crystal  space group  method  bulk modulus K [GPa]  measured
ordered Cd0.125Zn0.875NiO2  No. 166  r2SCAN+U  198  -
PbAl2S4  No. 66  r²SCAN  40  -
Ca12RuV7O32  No. 1  r²SCAN  90  -
tetragonal chromium monoboride  No. 141  r²SCAN  270  CrB (Cmcm): bulk modulus = 269 GPa (powder, X-ray diffraction under hydrostatic compression)
Cu3AsTe4  P-43m  r²SCAN  57  -
layered lithium chromium oxide  -  r2SCAN+rVV10  142  bulk modulus = 161 GPa (powder, 300 K, synchrotron X-ray diffraction in a diamond anvil cell with neon)
ScFe3Co8Ga4  No. 166  r²SCAN  181  -
ordered Ba0.5Sr0.5Fe2O4  No. 162  r2SCAN+U  95  -
V5Te4  No. 12  r²SCAN  50  -
V12Al3C8  No. 193  GGA-PBEsol  214  -
MgTi3O  No. 63  r²SCAN  112  -
Fe3GaSi2  No. 191  r²SCAN  150  -